{"formula": "CaTi2Ga4", "sg": "I4/mmm", "xc": "r2SCAN", "phonon resistivity ρph perpendicular to c at room temperature [μΩ cm]": 66.55, "c-axis resistivity due to electron-phonon scattering at room temperature [μΩ cm]": 32.73, "electron-phonon coupling constant λ": 0.524, "electronic mean free path at room temperature [nm]": 3.279}
{"formula": "γ-TiCu", "sg": "P4/nmm, No. 129", "case": "+3% shear strain between [100] and [001]", "xc": "HSE06", "softest optical mode frequency at q = 0 (negative if unstable) [1/cm]": 175.8}
{"formula": "Cd4Al", "sg": "Immm", "xc": "PBEsol", "cell volume per atom [Å3/atom]": 20.3}
{"formula": "Hg₂Zn₂STe₃", "sg": "Pm, No. 6", "xc": "HSEsol", "calculated Eg [eV]": 0.17}
{"formula": "dinickel silicide", "sg": "P6̄2m, No. 189", "xc": "MS2", "DOS within ~0.2 eV of EF [states/eV per atom]": 0.374}
{"formula": "GaAl5N5As", "sg": "Cm", "xc": "r2SCAN+SOC", "calculated Eg [eV]": 0.00}
{"formula": "Ti₂In", "sg": "P6₃/mmc, No. 194", "xc": "PBEsol+SOC", "calculated Eg [eV]": 0.00}
{"formula": "SnGe", "sg": "P6̄m2, No. 187", "case": "-2% uniaxial strain along [0001]", "xc": "WC", "DOS within ~0.2 eV of EF [states/eV per atom]": 0.052}
{"formula": "AlSiP", "sg": "P3m1, No. 156", "case": "-1.5% uniaxial strain along [0001]", "xc": "LDA", "calculated lowest direct band-gap energy E_dir [eV]": 1.769}
{"formula": "Ge5Si3", "sg": "Pm", "xc": "rev-vdW-DF2", "remark": "doubtful: it includes the strain energy of another functional's geometry", "heat of formation [eV atom⁻¹]": 0.04}
{"formula": "Sr2Ag2AsPO8", "sg": "Amm2", "case": "-1% uniaxial strain along [010]", "xc": "HSE06", "calculated Eg [eV]": 3.36}
{"formula": "Ti3Mn2Ru", "sg": "P4/mmm", "xc": "r2SCAN", "remark": "doubtful", "magnetic moment per atom [μ_B/atom]": 0.28}
{"formula": "TiMo₆Ga", "sg": "Amm2, No. 38", "xc": "PBEsol", "remark": "without LO-TO splitting", "highest-frequency Γ mode without LO–TO splitting [1/cm]": 292}
{"formula": "Zr₂TaC₃", "sg": "P3̄m1, No. 164", "xc": "r2SCAN", "cell volume per atom [Å3/atom]": 12.4}
{"formula": "CsRb₂KF₄", "sg": "Imm2, No. 44", "xc": "PET-MAD-S 1.6 (machine-learned potential)", "remark": "without LO-TO splitting", "highest-frequency Γ mode without LO–TO splitting [1/cm]": 306}
{"formula": "CsAuHgTe₂", "sg": "Cmme, No. 67", "xc": "HSE06", "heat of formation [eV atom⁻¹]": -0.58}
{"formula": "GaAl₂P₃", "sg": "C222, No. 21", "xc": "vdW-DF3-opt2", "cell volume per atom [Å3/atom]": 20.6}
{"formula": "chalcopyrite magnesium germanium diphosphide", "xc": "SCAN0", "calculated lowest direct band-gap energy E_dir [eV]": 2.901, "observed": "MgGeP2 (sphalerite, F-43m): band gap 2.0 eV"}
{"formula": "In₂Ga₂As₃Sb", "sg": "R3m, No. 160", "xc": "r2SCAN+D3(BJ)", "DOS within ~0.2 eV of EF [states/eV per atom]": 0.027}
{"formula": "SiS2", "sg": "Pnnm", "xc": "PET-MAD-S 1.6 (machine-learned potential)", "softest optical mode frequency at q = 0 (negative if unstable) [1/cm]": -176.2}
{"formula": "FePtCoNi5", "sg": "P4/mmm", "xc": "HSE06", "calculated Eg [eV]": 0.00}
{"formula": "InGa₂SbAs₂", "sg": "Imm2, No. 44", "xc": "HSE12", "me* [mₑ]": 0.05}
{"formula": "3R-WS2", "sg": "R3m", "case": "+6.75% shear strain between [11-20] and [0001]", "xc": "HSE06+D3", "remark": "without LO-TO splitting", "highest-frequency Γ mode without LO–TO splitting [1/cm]": 457, "observed": "unstrained WS2 (P63/mmc): highest zone-centre phonon 438.3 cm⁻¹ (powder, 300 K, infrared reflectance)"}
{"formula": "Ag₂HgGeS₃Se", "sg": "Cm, No. 8", "xc": "r2SCAN", "me* [mₑ]": 0.09}